{"compound": "Zr2Ag", "space_group": "I4/mmm", "system": "(107) surface", "method": "r2SCAN+rVV10", "work function Φ [eV]": 3.77}
{"compound": "antimony nitride", "space_group": "Cmc2_1, no. 36", "method": "r2SCAN+rVV10", "theoretical smallest direct band-gap energy Eg,dir [eV]": 1.66}
{"compound": "NiPd2Te2", "space_group": "Ibam", "system": "(010) surface", "method": "DFT (r2SCAN)", "E_ads(H) from r2SCAN [eV]": 0.43, "r2SCAN Ead(OOH) [eV]": 4.557, "E_ads(H) − E_ads(OOH) (r²SCAN) [eV]": -4.13}
{"compound": "Mg2InSbN4", "space_group": "Pmn2_1, no. 31", "method": "r2SCANh", "theoretical smallest direct band-gap energy Eg,dir [eV]": 2.22, "ρ [g/cm^3]": 5.13, "energy relative to the most stable decomposition products [meV atom⁻¹]": 17}
{"compound": "Tb(SeO3)F", "space_group": "P2_1/m, no. 11", "method": "DFT (r2SCAN)", "ρ [g/cm^3]": 4.98, "energy relative to the most stable decomposition products [meV atom⁻¹]": 15}
{"compound": "HgCd4Te5", "space_group": "I-4", "method": "DFT (r2SCAN)", "ρ [g/cm^3]": 6.07, "energy relative to the most stable decomposition products [meV atom⁻¹]": 3, "atomization energy per atom [eV per atom]": 2.10}
{"compound": "CdZn2Te3", "space_group": "Cc, no. 9", "system": "V_Zn^0 defect", "method": "r2SCAN+rVV10", "net moment change per monovacancy (ΔM_vac) [Bohr magnetons]": 0.00}
{"compound": "MnGa3(NO2)4(NO3)16", "space_group": "P1, no. 1", "system": "(010) surface", "method": "r2SCAN+rVV10", "remark": "perhaps lowered by a distortion", "surface energy per unit area [J/m2]": 0.27}
{"compound": "Sn4Se3S", "space_group": "R3m", "system": "(21-31) surface", "method": "DFT (r2SCAN)", "surface energy per unit area [J/m2]": 0.16}
{"compound": "HgZn2S3", "space_group": "Fdd2, no. 43", "method": "G0W0 from r2SCAN (with r2SCAN's spin-orbit coupling added)", "theoretical spin-orbit-corrected G0W0 minimum direct gap [eV]": 2.26, "theoretical G₀W₀+SOC gap difference Eg(direct) − Eg(fundamental) [eV]": 0.00}
{"compound": "cobalt hydroxyarsenate", "space_group": "Pnnm, no. 58", "method": "r2SCAN+U", "ρ [g/cm^3]": 4.20, "energy relative to the most stable decomposition products [meV atom⁻¹]": -18}
{"compound": "CuInSnS4", "space_group": "P4122", "method": "hybrid DFT (HSE06)", "theoretical bandgap [eV]": 1.74, "lab value": "CuInSnS4 (alloy, Fd-3m): band gap 1.52 eV (UV-vis-NIR spectroscopy)"}
{"compound": "KLaMo2O8", "space_group": "C2/c, no. 15", "method": "hybrid DFT (HSE06)", "volume [A^3/atom]": 15.1}
{"compound": "YTiSbO6", "space_group": "P312, no. 149", "method": "DFT (r2SCAN)", "elongation ratio of the Wulff shape": 1, "flatness of the crystal's equilibrium form": 1.15, "Wulff-averaged surface energy [J/m2]": 1.12, "5 nm particle formation energy [eV per atom]": -2.730, "sphericity of the Wulff shape": 0.922}
{"compound": "Sc2Ir5B3", "space_group": "P4/mbm, no. 127", "system": "(110) surface, another termination", "method": "DFT (r2SCAN)", "remark": "perhaps lowered by a distortion", "surface energy per unit area [J/m2]": 2.06}
{"compound": "MnAl4", "space_group": "I4/m, no. 87", "system": "(231) surface", "method": "DFT (r2SCAN)", "surface energy per unit area [J/m2]": 1.14}